Simulation summary

Q: What does DFT-PBEsol give for orthorhombic Li₄CuNBrCl in Imm2 ((010)-plane biaxial strain: -1%) (remark: without LO-TO splitting)?
A: The ω_max(Γ) is 829 cm⁻¹.

Task: estimate the DFT (r2SCAN) result for hexagonal NaBrCl₂ in P6₃/mmc.
Answer: volume 29.8 Å^3/atom

Q: What does DFT-PBEsol give for antiperovskite Co₃InN (using the Co₃PdN cell parameters)?
A: The magnetization M is 0.48 Bohr magnetons per atom.

Task: estimate the rMS-RPBEl result for tetragonal LuTi₂Ga₄ in I4/mmm (+3.6% strain along the [001] axis, no transverse cell relaxation).
Answer: electronic density of states near the Fermi level (within about 0.2 eV) 0.829 states/eV per atom, strain energy per atom 12.68 meV atom⁻¹ and tension-positive uniaxial stress 5.469 GPa

Task: estimate the BEEF-vdW result for tetragonal NbRh₂Hg in I4/mmm ((001)-plane biaxial strain: -2%).
Answer: electronic density of states near the Fermi level (within about 0.2 eV) 0.470 states/eV per atom, ⟨vF⟩ 5.373 10⁵ m/s, strain energy per atom 8.473 meV atom⁻¹ and average in-plane stress (tensile positive) -4.047 GPa

Q: What does hybrid DFT (HSE06) give for orthorhombic TaPt₂ in Immm (shear strain of +1.2% between the [100] and [010] directions) (remark: without LO-TO splitting)?
A: The ω_max(Γ) is 175 cm⁻¹.

Task: estimate the DFT-PBEsol result for tetragonal TiMoCu in P4/nmm ((100)-plane biaxial strain: +1.5%, cell clamped out of plane).
Answer: calculated band-gap energy 0.00 eV

Q: What does SevenNet-l3i5 (machine-learned potential) give for monoclinic Sr₂YAgSe₄ in P2/m?
A: The Debye characteristic temperature from elastic data is 217.7 K.

Q: What does HSE06+D3(BJ) give for trigonal ordered ZrTe₁.₇₅Se₀.₂₅ in P3m1 (remark: doubtful: it includes the strain energy of another functional's geometry)?
A: The ZrTe₂–ZrSe₂ mixing energy (P3̄m1 endmembers as reference) is 7.007 meV atom⁻¹.

Q: What does DFT-PBEsol give for rhombohedral ZnAlAsS in R3m?
A: The formation energy is -0.62 eV/atom.

Task: estimate the hybrid DFT (HSE06) result for cubic ReO₃ (+1.5% strain along the [111] axis, no transverse cell relaxation).
Answer: calculated band-gap energy 0.00 eV
In experiments on unstrained ReO3 (Pm-3m), the band gap is 0 eV (a metal, no gap).

Task: estimate the DFT (r2SCAN) result for trigonal ZrMo₂SiC₄ in P3m1.
Answer: volume 12.9 Å^3/atom

Q: What does hybrid DFT (HSE06) give for tetragonal Pb₃SnSeTe₃ in P4/mmm ((001)-plane biaxial strain: +3%)?
A: The calculated band-gap energy is 0.37 eV.

Task: estimate the DFT (r2SCAN) result for rhombohedral NaSbTe₂ in R3m.
Answer: volume 32.3 Å^3/atom

Task: estimate the DFT (LDA) result for orthorhombic CsCuSe in Cmcm ([100] axis strained uniaxially by +2.4%).
Answer: strain energy per atom 1.325 meV atom⁻¹ and tension-positive uniaxial stress 0.532 GPa

Task: estimate the DFT (r2SCAN) result for tetragonal Mg₃SnSe₄ in I4̄2m.
Answer: cell parameter a 6.175 Å, c 12.15 Å, volumetric mass density 3.637 g cm⁻³ and nearest-neighbor distance averaged over all atoms 2.621 Å

Q: What does DFT (r2SCAN) give for Y2ZrO5 in Cmc21 (on the lattice of Bi2ZrO5)?
A: The εs is 12.4.

Task: estimate the hybrid DFT (HSE06) result for monoclinic ordered GaP₀.₄As₀.₆ in Cm (at 6 gigapascals).
Answer: cell parameter a 12.83 Å, b-axis lattice constant 3.869 Å, c 9.476 Å, volumetric mass density 5.153 g cm⁻³, nearest-neighbor distance averaged over all atoms 2.344 Å and average Ga-site bond length (4 nearest neighbors) 2.370 Å

Task: estimate the WC result for tetragonal ordered In₀.₈Al₀.₂P in I4̄m2 (remark: doubtful: it includes the strain energy of another functional's geometry).
Answer: formation energy -0.27 eV/atom

Task: estimate the DFT (r2SCAN) result for monoclinic KLiMg₃O₄ in Cm.
Answer: electron effective mass 0.41 m_0

Task: estimate the hybrid DFT (HSE06) result for tetragonal Zr₄Ta₄ZnAu₃ in I4mm.
Answer: calculated band-gap energy 0.00 eV

Task: estimate the DFT (r2SCAN) result for rhombohedral NaBiSn₂O₆ in R3.
Answer: volume 12.9 Å^3/atom

Task: estimate the hybrid DFT (HSE06) result for tetragonal Ti₆Nb₄CoPd in I4/mmm ((110)-plane biaxial strain: +1%).
Answer: volume 16.2 Å^3/atom

Task: estimate the r²SCAN+D3(BJ) result for 1T-SnS₂ (-3% strain along the [11̄00] axis, no transverse cell relaxation).
Answer: strain energy per atom 9.550 meV atom⁻¹ and tension-positive uniaxial stress -4.471 GPa